Computed values

Compound  Symmetry  Theory  Remark  Enthalpy of formation [eV/atom]  observed
Pd$_6$Si$_2$Ge  P-6, No. 174  DFT (PBEsol)  -  -0.71  -
MnP-type PtGe  Pnma  r2SCAN+SOC  doubtful: it includes the strain energy of another functional's geometry  -0.43  formation enthalpy -90.79 kJ/mol (direct synthesis calorimetry)
CrCoCu  Imm2  optB88-vdW  doubtful: it includes the strain energy of another functional's geometry  0.18  -
ordered GaP$_{0.5}$As$_{0.5}$  P3m1, No. 156  revPBE  -  -0.37  -